Computed values

When HgPb4S5 (R-3m) is calculated with hybrid DFT (HSE06), the volume is 25.3 A^3/atom. When In2Al3GaAs4P2 (Cm) (at 4 GPa) is calculated with PET-OMat-S+D3(BJ) (machine-learned potential), the volume is 22.5 A^3/atom. When SrCa2Cd3O6 (C2/m) is calculated with DFT (r2SCAN), the volume is 13.9 A^3/atom. When Fe2Si (P-3m1) is calculated with SevenNet-l3i5 (machine-learned potential), the volume is 10.8 A^3/atom. We ran optB88-vdW on CaTiCu2Ge (I-4m2) and found that its volume is 18.1 A^3/atom. When Sr4BiAs (Cmcm) is calculated with DFT (LDA), the volume is 33.5 A^3/atom. We ran DFT-PBEsol on GeAs2 (Pa-3) and found that its volume is 20.4 A^3/atom. When SiC (P42/mnm) is calculated with B1WC, the volume is 10.7 A^3/atom. When SiC (R3m) is measured, the volume is 10.33 Å³/atom (diffraction).